Simulation summary

With v2-sregTM, we obtain for trigonal SnFe5 [P-3m1] ((0001)-plane biaxial strain: -4.5%) a density of states within about 0.2 eV of the Fermi energy of 0.656 states/eV per atom, a spin polarisation near the Fermi level of -32.64 % and a maximum spin magnetic moment on a single atom of 2.385 μB.
With DFT-HSE06, we obtain for orthorhombic Al6CuNiRu2 [Amm2] a density of states within about 0.2 eV of the Fermi energy of 0.292 states/eV per atom.
Calculations on Ca2IrZnC [P4/mmm] (at 10 GPa) with MGGAC yield a density of states within about 0.2 eV of the Fermi energy of 0.417 states/eV per atom.
Calculations on tetragonal In5Rh4Fe [P4/mmm] with DFT-PBEsol yield a density of states within about 0.2 eV of the Fermi energy of 0.647 states/eV per atom, a spin polarisation near the Fermi level of -37.19 % and a maximum spin magnetic moment on a single atom of 2.149 μB.
Calculations on V3Ni [Pm-3n] with DFT-PBEsol yield a density of states within about 0.2 eV of the Fermi energy of 1.474 states/eV per atom.
Calculations on tetragonal NiNbTa [P4/nmm] with DFT-r2SCAN yield a density of states within about 0.2 eV of the Fermi energy of 0.842 states/eV per atom.
With DFT (LDA), we obtain for hexagonal vanadium ditelluride [P-6m2] a density of states within about 0.2 eV of the Fermi energy of 0.529 states/eV per atom, a spin polarisation near the Fermi level of -16.00 % and a maximum spin magnetic moment on a single atom of 0.800 μB.
With HLE17, we obtain for Hf5Pt4Au [P4/mmm] a density of states within about 0.2 eV of the Fermi energy of 0.990 states/eV per atom.
Calculations on ScCr5 [C2/m] (on the lattice of ScMo5) with DFT (LDA) (remark: doubtful) yield a density of states within about 0.2 eV of the Fermi energy of 1.524 states/eV per atom, a spin polarisation near the Fermi level of -2.74 % and a maximum spin magnetic moment on a single atom of 1.816 μB.
Calculations on Hf2Al [Cmcm] with DFT-HSE06 yield a density of states within about 0.2 eV of the Fermi energy of 0.519 states/eV per atom, a VRH shear modulus G of 64.16 GPa, an aggregate Young's modulus Y (VRH) of 161.7 GPa, a ν_VRH of 0.260, a polycrystalline P-wave velocity of 4.335 km/s and a polycrystalline transverse sound velocity of 2.468 km/s.
Calculations on K2CuAuBr6 [I4/mmm] (on the lattice of K2CuAuCl6) with rSCAN yield a density of states within about 0.2 eV of the Fermi energy of 0.156 states/eV per atom.
Calculations on A15 Nb3Sn [Pm-3n] (+3% biaxial strain in the (001) plane) with LAK yield a density of states within about 0.2 eV of the Fermi energy of 1.012 states/eV per atom.
With DFT-r2SCAN, we obtain for orthorhombic TaZrN2 [Pmma] a density of states within about 0.2 eV of the Fermi energy of 0.398 states/eV per atom.
Calculations on hexagonal SnIn4C2Se [P-6m2] with DFT (LDA) yield a density of states within about 0.2 eV of the Fermi energy of 0.277 states/eV per atom.
Calculations on hexagonal Al4Co2Sc3 [P-6] (FM) with TPSS yield a density of states within about 0.2 eV of the Fermi energy of 0.581 states/eV per atom, a spin polarisation near the Fermi level of -4.78 % and a maximum spin magnetic moment on a single atom of 0.575 μB.
With DFT (LDA), we obtain for CoNi2Al3 [P4/mmm] (on the lattice of CoNi2Ga3) a density of states within about 0.2 eV of the Fermi energy of 0.460 states/eV per atom.
Experimentally, NaFeF3 (Pnma) has an ordered moment of 4.25 μB (for Fe, at 2 K, by neutron diffraction, on a powder). Calculations on orthorhombic sodium iron trifluoride [Cmcm] (+1% uniaxial strain parallel to [010]) with DFT-PBEsol yield a density of states within about 0.2 eV of the Fermi energy of 0.632 states/eV per atom, a spin polarisation near the Fermi level of -100 %, a maximum spin magnetic moment on a single atom of 3.646 μB, an energy relative to the unstrained structure of 0.099 meV atom⁻¹ and a uniaxial stress (tension positive) of 0.634 GPa.
Calculations on tetragonal Cu3Ni4 [I4/mmm] ((001) biaxial strain, ε_∥ = +1.5%, ε_⊥ = 0) with DFT-r2SCAN yield a density of states within about 0.2 eV of the Fermi energy of 0.915 states/eV per atom, a spin polarisation near the Fermi level of -62.64 %, a maximum spin magnetic moment on a single atom of 0.691 μB, an energy relative to the unstrained structure of 5.671 meV atom⁻¹ and a mean in-plane stress σ_∥ (positive = tensile) of 5.483 GPa.
With AM05, we obtain for cubic Co2W [Fd-3m] (FM) a density of states within about 0.2 eV of the Fermi energy of 1.643 states/eV per atom and a maximum spin magnetic moment on a single atom of 0.000 μB.
Calculations on trigonal InNiAu2Co [P3m1] (using the CoAu2AgIn cell parameters) with DFT-r2SCAN yield a density of states within about 0.2 eV of the Fermi energy of 0.611 states/eV per atom, a spin polarisation near the Fermi level of -31.25 % and a maximum spin magnetic moment on a single atom of 1.957 μB.
Calculations on tetragonal PbZnAu2La [P4/nmm] with DFT-r2SCAN yield a density of states within about 0.2 eV of the Fermi energy of 0.280 states/eV per atom.
As measured, MnAl (τ, P4/mmm) has an ordered moment of 1.94 μB (for Mn). Calculations on cubic manganese aluminum [Pm-3m] with OFR2 yield a density of states within about 0.2 eV of the Fermi energy of 0.953 states/eV per atom, a mean magnitude of the group velocity on the Fermi surface of 2.787 10⁵ m/s, a spin polarisation near the Fermi level of -81.48 % and a maximum spin magnetic moment on a single atom of 1.931 μB.
With r²SCAN+SOC, we obtain for hexagonal Ti2Se [P63/mmc] a density of states within about 0.2 eV of the Fermi energy of 0.659 states/eV per atom.
Calculations on monoclinic IrZrSr2O6 [C2/m] with DFT-r2SCAN yield a density of states within about 0.2 eV of the Fermi energy of 0.343 states/eV per atom, a spin polarisation near the Fermi level of -90.77 % and a maximum spin magnetic moment on a single atom of 0.524 μB.
With PBEsol+SOC, we obtain for ScFeC2 [P4/nmm] a density of states within about 0.2 eV of the Fermi energy of 0.476 states/eV per atom, a maximum spin magnetic moment on a single atom of 0.834 μB and a magnitude of the largest atomic orbital magnetic moment of 0.018 μB.
With DFT-PBEsol, we obtain for hexagonal Ru3Mo2Co [P-6m2] (using the WMo2Ru3 cell parameters) a density of states within about 0.2 eV of the Fermi energy of 1.054 states/eV per atom, a spin polarisation near the Fermi level of -7.05 % and a maximum spin magnetic moment on a single atom of 1.533 μB.
Calculations on tetragonal Zn2NiSc3 [P4/mmm] with DFT (LDA) yield a density of states within about 0.2 eV of the Fermi energy of 0.759 states/eV per atom.
Calculations on orthorhombic PdAg2Ba [Cmcm] ((100)-plane biaxial strain: +0.8%) with DFT-PBEsol yield a density of states within about 0.2 eV of the Fermi energy of 0.376 states/eV per atom, an energy relative to the unstrained structure of 0.371 meV atom⁻¹ and a mean in-plane stress σ_∥ (positive = tensile) of 0.449 GPa.
With DFT-PBEsol, we obtain for monoclinic AuAgLa4Si4 [Cm] a density of states within about 0.2 eV of the Fermi energy of 0.640 states/eV per atom.
Calculations on tetragonal AlCuTi4 [P4/mmm] with DFT-r2SCAN yield a density of states within about 0.2 eV of the Fermi energy of 0.814 states/eV per atom.
Calculations on CuGePSe [R3m] (-0.75% biaxial strain in the (10-10) plane) with r²SCAN-L yield a density of states within about 0.2 eV of the Fermi energy of 0.150 states/eV per atom.
With DFT (LDA), we obtain for MgPdAu6 [I4/mmm] a density of states within about 0.2 eV of the Fermi energy of 0.309 states/eV per atom.